DFT results

Q: What does MACE-MPA-0 (machine-learned potential) give for orthorhombic Gd2EuO3 in Imm2?
A: The volume is 19.8 Å³/atom.

Task: estimate the r2SCAN result for Y4AsO4Cl in P2/m (+0.5% uniaxial strain along [010]).
Answer: cell parameter a 6.596 angstrom, b 3.859 angstrom, cell parameter along the c axis 6.775 angstrom, density 5.104 g/cm3, average nearest-neighbor distance ⟨d_NN⟩ 2.380 angstrom and smallest first-neighbour distance of yttrium 2.232 angstrom

Task: estimate the HSE06 result for a two-dimensional (2D) nanosheet of WMoS2Se2.
Answer: conduction band minimum below the vacuum level 3.57 eV

Task: estimate the PBEsol result for monoclinic FeTi2O3Se in Cm.
Answer: near-Fermi-level density of states (DOS, window half-width ≈ 0.2 eV) 0.307 states/eV per atom, spin polarization near E_F -88.78 % and maximum spin magnetic moment on a single atom 2.723 Bohr magnetons

Q: What does r²SCAN+rVV10 give for 2H-WSe2 in P6_3/mmc?
A: The calculated bandgap is 1.13 eV.
In the lab, it shows a band gap of 1.2 eV (2H).

Q: What does SevenNet-0 (machine-learned potential) give for monoclinic Fe3CoNi2 in C2/m?
A: The softest optical mode frequency at q = 0 (negative if unstable) is 68.01 1/cm.

Q: What does r²SCANh give for CsCl-type RbBr in Pm-3m (under uniaxial strain of +0.75% in the [110] direction)?
A: The calculated bandgap is 5.60 eV.
Experiment gives unstrained RbBr (Fm-3m) a band gap of 7.2 eV.

Q: What does rSCAN give for orthorhombic ZnGeN2 in Pna2_1 (cell parameters taken from ZnSiN2)?
A: The hole effective mass m_h* harmonically averaged over directions is 0.575 m0.

Q: What does PBEsol give for hexagonal TiN in P6_3/mmc (cell parameters taken from ZrN)?
A: The near-Fermi-level density of states (DOS, window half-width ≈ 0.2 eV) is 0.478 states/eV per atom.

Task: estimate the PBEsol+D3(BJ) result for trigonal GaAl2P2As in P3m1.
Answer: formation energy from the elements -0.40 eV/atom

Task: estimate the WC result for tetragonal NaBiTi2O6 in P4/mmm.
Answer: volume 11.6 Å³/atom

Q: What does SevenNet-l3i5+D3(BJ) (machine-learned potential) give for orthorhombic In2NP in Pmc2_1 (remark: without LO-TO splitting)?
A: The highest-frequency Γ mode without LO–TO splitting is 470 1/cm.

Q: What does PBEsol give for HfZrSe4 in P21/c?
A: The formation energy from the elements is -1.20 eV/atom.

Q: What does rigid-ion Morse (force field) give for pyrophanite (MnTiO3) in R-3?
A: The volume is 11.2 Å³/atom.
As measured, MnTiO3 (R-3) has a volume of 10.89 Å³/atom (diffraction).

Q: What does PBEsol give for monoclinic LiCuO2 in C2/m (P = 5 GPa)?
A: The cell parameter a is 5.545 angstrom, the b is 2.692 angstrom, the cell parameter along the c axis is 5.450 angstrom, the density is 4.850 g/cm3, the average nearest-neighbor distance ⟨d_NN⟩ is 1.881 angstrom and the smallest first-neighbour distance of lithium is 2.043 angstrom.

Task: estimate the PET-OMat-S (machine-learned potential) result for cubic Li4CoF7 in F-43m (under biaxial strain of +0.75% in the (001) plane).
Answer: volume 12.2 Å³/atom